Compound  Space group  System  Theory  Remark  Result  lab value
Na4H2O2BrCl  Pm, No. 6  -  r2SCAN meta-GGA  -  volume 15.9 Å³ per atom  -
Sr2NbO4  I4/mmm, No. 139  uniaxial strain ∥ [110]: +1%  HSE06 hybrid DFT  -  frequency of the lowest Γ-point optical mode (negative values denote imaginary frequencies) 83.81 cm^-1  -
TaCuGa2  P4/mmm, No. 123  -  BLYP  -  calculated energy band gap 0.00 eV  -
kesterite Cu2ZnSnSe4  -  under +1.5% shear between [110] and [001]  r2SCAN meta-GGA  -  average distance from each atom to its closest neighbor 2.438 Å; min. Cu–1NN distance 2.409 Å; maximum distance from Cu to its first-shell neighbors 2.419 Å  -
InGaAl3As5  R3m  -  PET-MAD-S 1.6 (machine-learned potential)  without LO-TO splitting  highest optical phonon frequency at Γ 384 cm^-1  -
MgZnSeTe  R3m  -  PBEsol+D3  -  m_e* 0.12 m_e  -
CuGaSeTe  I212121, No. 24  +2.4% isotropic strain within the (100) plane  DFT-LDA  -  calculated energy band gap 0.00 eV  CuGaSeTe (I-42d): band gap = 1.5 eV (film, optical transmittance and reflectance)
GaAl2BP4  Amm2, No. 38  -  DFT (PBEsol)  -  calculated energy band gap 0.78 eV  -
WNb2Al9  Fmmm, No. 69  -  r²SCAN+SOC  -  formation enthalpy -0.36 eV/atom  -
Al2S2Se  Imm2  -  rSCAN  doubtful: it includes the strain energy of another functional's geometry  formation enthalpy -1.18 eV/atom  -
In6Al2O  Fm-3m  -  HSE03  -  calculated energy band gap 0.00 eV  -
Cs5K3S2Se2  Cm  -  DFT (PBEsol)  -  modulus of rigidity (Hill average) 5.89 GPa; E_VRH 15.69 GPa; highest zone-center phonon frequency of the computed cell 172.8 cm^-1; mixing enthalpy with respect to R-3m Cs4SSe and R-3m K4SSe 23.83 meV/atom; Poisson's ratio (Voigt–Reuss–Hill average) 0.333; isotropic aggregate V_P 2.652 km s⁻¹  -
ordered In1.5Al0.5S3  Cm, No. 8  pressure: 4 GPa  HSE06+D3  -  length of lattice vector a 6.468 Å; unit cell dimension b 3.701 Å; unit-cell edge length c 17.42 Å; ρ 4.523 g/cc; average distance from each atom to its closest neighbor 2.402 Å; min. S–1NN distance 2.160 Å  -
V5Zn  Cmmm  on the lattice of V5Au  DFT (PBEsol)  -  DOS within ~0.2 eV of E_F 1.107 states/eV per atom  -
LuTeH  P-6m2, No. 187  -  WC  -  m_e* 0.28 m_e  -
AlB3P2As2  P3m1  +2% biaxial strain in the (0001) plane  HSE06 hybrid DFT  -  volume 15.0 Å³ per atom  -
ZrPt2SSe5  P3m1, No. 156  -  HSE06+D3(BJ)  -  DOS within ~0.2 eV of E_F 0.097 states/eV per atom  -
MgCd3S2Te2  Amm2, No. 38  -  HSE06 hybrid DFT  -  calculated energy band gap 1.64 eV  -
In3AlSbPAs2  Cm  -  LAK  doubtful: it includes the strain energy of another functional's geometry  formation enthalpy -0.39 eV/atom  -
LaYMo2N6  Pm, No. 6  uniaxial strain ∥ [001]: -1.2%  DFT (PBEsol)  without LO-TO splitting  highest optical phonon frequency at Γ 931 cm^-1  -
Cs2SiP2  Ibam, No. 72  -  MACE-MPA-0+D3(BJ) (machine-learned potential)  -  formation enthalpy -0.52 eV/atom  -
LuGaAl2Se6  R3m, No. 160  -  r2SCAN meta-GGA  -  hole effective mass (harmonic mean over directions) 0.528 m_e  -
HfAu2In  P4/mmm, No. 123  -  DFT (PBEsol)  -  calculated energy band gap 0.00 eV  -
LiSnGaF6  P312, No. 149  -  optB88-vdW  doubtful: it includes the strain energy of another functional's geometry  formation enthalpy -2.77 eV/atom  -
ScHf2Rh3  P4/mmm, No. 123  -  AM05  -  volume 16.6 Å³ per atom  -
AlTaO4  F-43m, No. 216  cell parameters taken from AlVO4  PET-OMAD-S (machine-learned potential)  without LO-TO splitting  highest optical phonon frequency at Γ 1246 cm^-1  -
Cu2In2Te3S  C2, No. 5  -  PET-OMat-S (machine-learned potential)  -  formation enthalpy -0.32 eV/atom  -
FrKF2  R-3m, No. 166  -2.4% isotropic strain within the (0001) plane  DFT (PBEsol)  without LO-TO splitting  highest optical phonon frequency at Γ 250 cm^-1  -
AgCuCdGeSeS3  P1, No. 1  -  r²SCAN+rVV10  -  hole effective mass (harmonic mean over directions) 0.366 m_e; mixing enthalpy with respect to I-4 AgCuCdGeSe4 and I-4 AgCuCdGeS4 1.886 meV/atom  -
Ta6CSb  R-3, No. 148  -  HSE06 hybrid DFT  without LO-TO splitting  highest optical phonon frequency at Γ 704 cm^-1  -
Sc6Al2O  Fm-3m  -  HSE03  -  DOS within ~0.2 eV of E_F 0.880 states/eV per atom; modulus of rigidity (Hill average) 51.45 GPa; E_VRH 128.0 GPa; C11 128.5 GPa; C12 60.84 GPa; C44 68.17 GPa  -
TiAuGa  F-43m, No. 216  -  PBEsol+DMFT  -  maximum dynamically screened moment of a d shell in the paramagnetic state 0.052 μB; highest instantaneous on-site magnetic moment of the d electrons 1.627 μB  -